First-principles data

* MnFe3Si4 (space group R3): DFT (PBEsol) lattice constant a 6.271 Å, lattice constant c 7.689 Å, density 6.370 g/cm³, mean distance to the nearest neighbour 2.268 Å, shortest distance from Fe to its first shell of neighbours 2.264 Å, longest distance from Fe to its first shell of neighbours 2.740 Å
* niobium molybdenum tungsten oxide Nb2MoWO10 (space group P-4m2): DFT (r2SCAN) lattice constant a 7.016 Å, lattice constant c 4.007 Å, density 5.266 g/cm³, mean distance to the nearest neighbour 1.805 Å
* lanthanum lutetium oxide LaLuO3 (space group P3m1): DFT (r2SCAN) lattice constant a 3.766 Å, lattice constant c 5.945 Å, density 8.229 g/cm³, mean distance to the nearest neighbour 2.289 Å, shortest distance from Lu to its first shell of neighbours 2.164 Å, longest distance from Lu to its first shell of neighbours 2.207 Å
* Bi2Si2O7 (space group C2/m), (001)-plane biaxial strain: +0.5%: hybrid DFT (HSE06) lattice constant a 7.104 Å, lattice constant b 9.395 Å, lattice constant c 4.689 Å, density 6.325 g/cm³, mean distance to the nearest neighbour 1.750 Å, shortest distance from Si to its first shell of neighbours 1.625 Å
* intermetallic FeRu3Al12 (space group Amm2), (001)-plane biaxial strain: -1.5%: DFT (r2SCAN) lattice constant a 6.373 Å, lattice constant b 8.960 Å, lattice constant c 9.174 Å, density 4.329 g/cm³, mean distance to the nearest neighbour 2.395 Å, shortest distance from Al to its first shell of neighbours 2.344 Å
* tin carbide SnC (space group P63mc), uniaxial [11-20] strain of +1.6%: DFT (r2SCAN) lattice constant a 3.571 Å, lattice constant c 11.65 Å, density 6.684 g/cm³, mean distance to the nearest neighbour 2.187 Å, shortest distance from Sn to its first shell of neighbours 2.186 Å, longest distance from Sn to its first shell of neighbours 2.198 Å
* barium copper indium sulfide BaCu3InS4 (space group Ama2): DFT (r2SCAN) lattice constant a 10.56 Å, lattice constant b 10.76 Å, lattice constant c 6.681 Å, density 4.997 g/cm³, mean distance to the nearest neighbour 2.408 Å
* potassium lithium chromium oxide KLiCrO4 (space group I-4), (001)-plane biaxial strain: +1%: hybrid DFT (HSE06) lattice constant a 5.613 Å, lattice constant c 7.911 Å, density 2.159 g/cm³, mean distance to the nearest neighbour 1.844 Å, shortest distance from O to its first shell of neighbours 1.630 Å, longest distance from O to its first shell of neighbours 1.630 Å
* K2PtI3Br (space group Amm2): DFT (r2SCAN) lattice constant a 4.564 Å, lattice constant b 10.66 Å, lattice constant c 11.55 Å, density 4.338 g/cm³, mean distance to the nearest neighbour 2.807 Å
* BiSb3SeTe5, sheet, +4% uniaxial strain in its plane, at right angles to a shortest lattice vector: DFT (r2SCAN) lattice constant a 4.251 Å, lattice constant b 7.724 Å, mean distance to the nearest neighbour 2.917 Å, height between the outermost atoms 7.444 Å, shortest distance from Te to its first shell of neighbours 2.909 Å, longest distance from Te to its first shell of neighbours 3.465 Å
* vanadium cobalt silicide V5CoSi2 (space group P-4m2), uniaxial [110] strain of +1.2%: DFT (r2SCAN) lattice constant a 4.628 Å, lattice constant c 4.625 Å, density 6.201 g/cm³, mean distance to the nearest neighbour 2.378 Å, shortest distance from Si to its first shell of neighbours 2.575 Å, longest distance from Si to its first shell of neighbours 2.599 Å
* ScBr2I (space group C2/m), (001)-plane biaxial strain: -2.4%: HSE06+D3 lattice constant a 6.604 Å, lattice constant b 11.97 Å, lattice constant c 6.997 Å, density 4.106 g/cm³, mean distance to the nearest neighbour 2.692 Å, shortest distance from I to its first shell of neighbours 2.863 Å
* Y4N3 (space group R-3m), at 16 GPa: DFT (r2SCAN) lattice constant a 3.373 Å, lattice constant c 33.11 Å, density 6.073 g/cm³, mean distance to the nearest neighbour 2.321 Å, shortest distance from N to its first shell of neighbours 2.291 Å, longest distance from N to its first shell of neighbours 2.446 Å
* scandium oxide Sc2O3 (space group Pbca): hybrid DFT (HSE06) lattice constant a 5.326 Å, lattice constant b 5.551 Å, lattice constant c 15.46 Å, density 4.008 g/cm³, mean distance to the nearest neighbour 2.060 Å, shortest distance from Sc to another atom 2.048 Å [observed: Sc2O3 (Ia-3): density 3.86 g/cm³ (calculated theoretical (pore-free) density)]
* fcc Ar, pressure: 1.5 GPa: HSE06+D3 lattice constant a 5.057 Å, density 2.052 g/cm³, mean distance to the nearest neighbour 3.576 Å, shortest distance from Ar to its first shell of neighbours 3.576 Å, longest distance from Ar to its first shell of neighbours 3.576 Å, change in volume -24.21 % [observed: Ar (fcc, Fm-3m) at ambient pressure: a = 5.31 Å; Ar (solid, Fm-3m) at ambient pressure: density 1.77 g/cm³ (solid)]
* Am4AsP3 (space group Pm-3m): DFT (PBEsol) lattice constant a 5.679 Å, density 10.34 g/cm³, mean distance to the nearest neighbour 2.840 Å
* Cu2Ni3Sn2 (space group C2/m), at 3 GPa: DFT (r2SCAN) lattice constant a 11.26 Å, lattice constant b 4.000 Å, lattice constant c 4.853 Å, density 8.389 g/cm³, mean distance to the nearest neighbour 2.423 Å, shortest distance from Cu to its first shell of neighbours 2.379 Å
* Nb2Si3C5 (space group I-4m2), (001)-plane biaxial strain: -1.2%: DFT (r2SCAN) lattice constant a 3.157 Å, lattice constant c 23.48 Å, density 4.685 g/cm³, mean distance to the nearest neighbour 1.941 Å, shortest distance from C to its first shell of neighbours 1.892 Å, longest distance from C to its first shell of neighbours 2.094 Å
* cesium uranium gold telluride CsUAuTe3 (space group Cmcm), (010)-plane biaxial strain: +2.4%: DFT (PBEsol) lattice constant a 4.423 Å, lattice constant b 16.49 Å, lattice constant c 11.41 Å, density 7.590 g/cm³, mean distance to the nearest neighbour 2.967 Å, shortest distance from Au to its first shell of neighbours 2.732 Å
* NiCuAl (space group Imma), at 3 GPa: DFT (r2SCAN) lattice constant a 4.568 Å, lattice constant b 4.800 Å, lattice constant c 6.597 Å, density 6.852 g/cm³, mean distance to the nearest neighbour 2.446 Å, shortest distance from Ni to its first shell of neighbours 2.338 Å
* tantalum silicide Ta3Si (space group I-4): DFT (r2SCAN) lattice constant a 10.26 Å, lattice constant c 5.116 Å, density 14.10 g/cm³, mean distance to the nearest neighbour 2.583 Å [observed: Ta3Si (PTi3 type, P42/n): density 14.11 g/cm³]
* intermetallic Ti3WAl2 (space group P4/mmm): DFT (r2SCAN) lattice constant a 3.239 Å, lattice constant c 9.218 Å, density 6.549 g/cm³, mean distance to the nearest neighbour 2.744 Å
* intermetallic PtCu3Al6 (space group P3m1): DFT (r2SCAN) lattice constant a 4.157 Å, lattice constant c 10.01 Å, density 6.072 g/cm³, mean distance to the nearest neighbour 2.463 Å, shortest distance from Al to its first shell of neighbours 2.417 Å, longest distance from Al to its first shell of neighbours 3.032 Å
* 1T-TiSe2: r2SCAN+D3(BJ) lattice constant a 3.537 Å, lattice constant c 6.028 Å, density 5.232 g/cm³, mean distance to the nearest neighbour 2.546 Å, shortest distance from Ti to another atom 2.546 Å [observed: a = 3.537, c = 6 Å (C6 (CdI2 type), 298 K), density 5.26 g/cm³ (hexagonal)]
* cadmium mercury magnesium telluride CdHg3MgTe5 (space group R3m): hybrid DFT (HSE06) lattice constant a 4.632 Å, lattice constant c 56.54 Å, density 6.525 g/cm³, mean distance to the nearest neighbour 2.828 Å, shortest distance from Hg to its first shell of neighbours 2.837 Å, longest distance from Hg to its first shell of neighbours 2.847 Å
* C22H18N2O2S4 (space group P21/c): r2SCAN+D3(BJ) lattice constant a 18.38 Å, lattice constant b 6.254 Å, lattice constant c 9.068 Å, density 1.500 g/cm³, mean distance to the nearest neighbour 1.194 Å, β of the conventional cell 91.64 ° [observed: a = 18.891, b = 6.409, c = 9.138 Å (single crystal, 298 K, single-crystal X-ray diffraction, on the paper's own axes)]
* TiTa2Mo5 (space group I4/mmm): DFT (r2SCAN) lattice constant a 6.373 Å, lattice constant c 6.378 Å, density 11.40 g/cm³, mean distance to the nearest neighbour 2.760 Å, shortest distance from Mo to its first shell of neighbours 2.760 Å, longest distance from Mo to its first shell of neighbours 2.760 Å
* intermetallic Au7Cu (space group I4/mmm): DFT (r2SCAN) lattice constant a 4.071 Å, lattice constant c 16.27 Å, density 17.76 g/cm³, mean distance to the nearest neighbour 2.836 Å
* iridium silicide Ir3Si2 (space group P-3m1), (0001)-plane biaxial strain: -2%: DFT (r2SCAN) lattice constant a 3.905 Å, lattice constant c 5.314 Å, density 14.97 g/cm³, mean distance to the nearest neighbour 2.380 Å, shortest distance from Si to its first shell of neighbours 2.346 Å, longest distance from Si to its first shell of neighbours 2.882 Å [observed: unstrained Ir3Si2 (hexagonal, P63/mmc): density 15.22 g/cm³]
* FePt2 (space group I41/amd), no spin: DFT (r2SCAN) lattice constant a 3.781 Å, lattice constant c 22.91 Å, density 18.09 g/cm³, mean distance to the nearest neighbour 2.590 Å
* Ag2BaGeSSe3 (space group Cm), uniaxial [100] strain of -1.5%: hybrid DFT (HSE06) lattice constant a 8.303 Å, lattice constant b 10.08 Å, lattice constant c 6.470 Å, density 5.516 g/cm³, mean distance to the nearest neighbour 2.512 Å, shortest distance from Ge to its first shell of neighbours 2.213 Å
* GeSb2Te4 (space group R3m), uniaxial [11-20] strain of -1.2%: rev-vdW-DF2 lattice constant a 4.245 Å, lattice constant c 42.75 Å, density 6.219 g/cm³, mean distance to the nearest neighbour 2.979 Å, shortest distance from Sb to its first shell of neighbours 3.000 Å, longest distance from Sb to its first shell of neighbours 3.187 Å [observed: unstrained GeSb2Te4 (stable, layered, R-3m): density 6.467 g/cm³ (calculated from lattice parameters)]